In the lab, SrH2 (Pnma) shows a = 6.361, b = 3.857, c = 7.303 Å (293 K, diffraction, on the paper's own axes). At the DFT (PBEsol) level, cotunnite-type SrH2 (space group Pnma) shows a lattice constant a of 6.247 Å, a lattice constant b of 3.813 Å and a lattice constant c of 7.201 Å.
At the DFT (PBE) level, Cu substituting for Hf in HfO2 (space group P42/nmc) (1 in 8) shows a lattice constant a of 3.614 Å, a lattice constant c of 5.110 Å, a mean distance from the doped site to its 4 nearest neighbours of 1.959 Å and a change in volume per atom of -1.872 %.
Measurements on PtZrSi (Pnma) find a = 6.597, b = 3.902, c = 7.54 Å (295 K, diffraction, on the paper's own axes). According to DFT (PBE), PtZrSi (space group #62) has a lattice constant a of 6.650 Å, a lattice constant b of 3.924 Å and a lattice constant c of 7.607 Å.
At the DFT (PBEsol) level, a N atom occupying an O lattice site in CuRbO (space group #139) (doped with 25% nitrogen) shows a lattice constant a of 9.459 Å, a lattice constant c of 5.801 Å, a mean distance from the doped site to its 2 nearest neighbours of 1.784 Å and a change in volume per atom of 2.282 %.
At the DFT (PBEsol) level, Nb substituting for Ti in SrTiO3 (space group Amm2) (16.7% Nb) shows a lattice constant a of 3.919 Å, a lattice constant b of 5.537 Å, a lattice constant c of 5.541 Å, a mean distance from the doped site to its 6 nearest neighbours of 1.969 Å and a change in volume per atom of 1.510 %.
According to DFT (PBE), an Al atom occupying a Ge lattice site (site 2 of 2) in GeSi₅ (space group #156) (1 of 6 replaced) has a lattice constant a of 3.876 Å, a lattice constant c of 19.34 Å, a mean distance from the doped site to its 4 nearest neighbours of 2.434 Å and a change in volume per atom of 0.350 %.
According to rev-vdW-DF2, a P atom occupying a Se lattice site (site 6 of 7) in ordered SnS₀.₆Se₁.₄ (space group #156) (doped with 4.76% phosphorus) has a lattice constant a of 3.827 Å, a lattice constant c of 29.35 Å, a mean distance from the doped site to its 3 nearest neighbours of 2.617 Å and a change in volume per atom of -1.835 %.
According to DFT (PBE), a sheet of TiSe2 has a lattice constant a of 3.540 Å and a height between the outermost atoms of 3.099 Å.
At the DFT-LDA level, an In atom occupying a Si lattice site in FeB-type lanthanum monosilicide (doped with 25% indium) shows a lattice constant a of 8.392 Å, a lattice constant b of 4.066 Å, a lattice constant c of 6.052 Å, a mean distance from the doped site to its 2 nearest neighbours of 2.666 Å and a change in volume per atom of 6.258 %.
At the r2SCAN meta-GGA level, Bi substituting for Sn in Au2In3Sn (space group R3m) (1 in 4) shows a lattice constant a of 4.689 Å, a lattice constant c of 23.04 Å, a mean distance from the doped site to its 4 nearest neighbours of 2.943 Å and a change in volume per atom of 1.061 %.
According to DFT (PBEsol), a N atom occupying an O lattice site in alpha-quartz silicon(IV) oxide (space group #154) (doped with 5.56% nitrogen) has a lattice constant a of 4.969 Å, a lattice constant c of 5.460 Å, a mean distance from the doped site to its 2 nearest neighbours of 1.707 Å and a change in volume per atom of 0.712 %.
At the r2SCAN meta-GGA level, a Bi atom occupying a Ge lattice site (next to 3 Ge and 1 Si) in SnGeSi (space group #156) (1 of 12 replaced) shows a lattice constant a of 4.216 Å, a lattice constant c of 20.48 Å, a mean distance from the doped site to its 4 nearest neighbours of 2.759 Å and a change in volume per atom of 2.060 %.
As measured, SrB6 (Pm-3m) has a = 4.19 Å (cubic hexaboride) and a density of 3.39 g/cm³ (288 K). According to DFT (PBEsol), strontium boride (space group #221) has a lattice constant a of 4.173 Å, a density of 3.485 g/cm³, a mean distance to the nearest neighbour of 1.887 Å and a shortest distance between two atoms of 1.690 Å.
At the DFT (PBE) level, Si₄C₃Ge (space group #121) shows a lattice constant a of 4.692 Å and a lattice constant c of 9.263 Å.
When InSe (phase not stated) is measured, the density is 5.55 g/cm³. According to DFT (PBEsol), indium(II) selenide (space group #140) has a lattice constant a of 7.926 Å, a lattice constant c of 6.730 Å, a density of 6.089 g/cm³, a mean distance to the nearest neighbour of 2.805 Å and a mean distance from In to its 4 nearest neighbours of 2.991 Å.
According to DFT (PBE), Mg substituting for Ni in K2NiF4 (space group I4/mmm) (1 in 4) has a lattice constant a of 4.058 Å, a lattice constant c of 13.27 Å, a mean distance from the doped site to its 6 nearest neighbours of 2.015 Å and a change in volume per atom of -0.129 %.
Experiment gives CuCaP (P63/mmc) a = 4.06, c = 7.811 Å (powder XRD). At the r2SCAN meta-GGA level, CuCaP (space group #194) shows a lattice constant a of 4.014 Å, a lattice constant c of 7.900 Å, a density of 4.054 g/cm³, a mean distance to the nearest neighbour of 2.560 Å and a shortest distance between two atoms of 2.318 Å.
According to DFT (PBEsol), MgKAs (space group #186) has a lattice constant a of 4.470 Å, a lattice constant c of 11.23 Å, a density of 2.365 g/cm³, a mean distance to the nearest neighbour of 2.857 Å and a shortest distance between two atoms of 2.596 Å.
At the DFT (PBE) level, an As atom occupying a S lattice site (next to 3 Cd and 1 Zn) in ZnCd₃SeS₃ (space group #25) (1 of 12 replaced) shows a lattice constant a of 4.160 Å, a lattice constant b of 8.310 Å, a lattice constant c of 5.908 Å, a mean distance from the doped site to its 4 nearest neighbours of 2.562 Å and a change in volume per atom of 0.792 %.
According to rev-vdW-DF2, an In atom occupying a Mo lattice site in ordered W₀.₅Mo₀.₅Te₂ (space group #187) ((0001)-oriented, in-plane biaxial strain of -1.5%, 1 of 4 sites doped) has a lattice constant a of 3.496 Å, a lattice constant c of 14.65 Å, a mean distance from the doped site to its 6 nearest neighbours of 2.928 Å and a change in volume per atom of 3.453 %.
At the DFT (PBEsol) level, a La atom occupying a Sm lattice site in SmO (space group #225) (doped with 25% lanthanum) shows a lattice constant a of 4.986 Å, a mean distance from the doped site to its 6 nearest neighbours of 2.493 Å and a change in volume per atom of 2.607 %.
According to r2SCAN meta-GGA, ZrNbO4 (space group P-4m2) has a lattice constant a of 3.575 Å and a lattice constant c of 5.129 Å.
According to r2SCAN meta-GGA, Nb₃Ta₃C₂B₄ (space group #164) has a lattice constant a of 3.219 Å and a lattice constant c of 15.80 Å.
At the DFT-LDA level, an Al atom occupying a Sn lattice site in SnSi₂CGe₂ (space group #156) (1 of 4 replaced) shows a lattice constant a of 3.716 Å, a lattice constant c of 9.300 Å, a mean distance from the doped site to its 3 nearest neighbours of 2.136 Å and a change in volume per atom of -2.296 %.
According to DFT (PBE), As substituting for Te in ZnHgSTe (space group R3m) (14.3% As) has a lattice constant a of 4.263 Å, a lattice constant c of 20.96 Å, a mean distance from the doped site to its 4 nearest neighbours of 2.474 Å and a change in volume per atom of -1.868 %.
At the DFT (PBEsol) level, Zn substituting for Al (4-fold site) in Ni2Al5 (space group I4/mmm) (4% Zn) shows a lattice constant a of 2.817 Å, a lattice constant c of 24.10 Å, a mean distance from the doped site to its 4 nearest neighbours of 2.548 Å and a change in volume per atom of -0.341 %.
Experimentally, Sr2ZnMoO6 (I4/m) has a = 5.587, c = 7.986 Å (diffraction). At the r2SCAN meta-GGA level, Sr2ZnMoO6 (space group I4/m) shows a lattice constant a of 5.562 Å and a lattice constant c of 8.020 Å.
According to DFT (PBEsol), ordered Sn₀.₁Ge₀.₉ (space group #8) has a lattice constant a of 7.064 Å, a lattice constant b of 4.080 Å and a lattice constant c of 16.83 Å.
According to r2SCAN meta-GGA, PdPtSi (space group #119) has a lattice constant a of 4.056 Å and a lattice constant c of 5.612 Å.
At the r2SCAN meta-GGA level, Cd₂Zn₂S₂SeTe (space group #6) shows a lattice constant a of 6.842 Å, a lattice constant b of 4.112 Å, a lattice constant c of 7.218 Å, a density of 5.122 g/cm³, a mean distance to the nearest neighbour of 2.459 Å and a mean distance from Cd to its 4 nearest neighbours of 2.641 Å.
According to DFT (PBEsol), a Co atom occupying a Fe lattice site in iron diantimonide (space group #140) (1 of 8 replaced) has a lattice constant a of 6.276 Å, a lattice constant c of 5.665 Å, a mean distance from the doped site to its 10 nearest neighbours of 2.748 Å and a change in volume per atom of -0.167 %.
At the DFT (PBEsol) level, a Te atom occupying an I lattice site (2-fold site) in Ag₂TlI₃ (space group #63) (1 of 12 replaced) shows a lattice constant a of 10.34 Å, a lattice constant b of 14.24 Å, a lattice constant c of 5.616 Å, a mean distance from the doped site to its 2 nearest neighbours of 2.678 Å and a change in volume per atom of -1.104 %.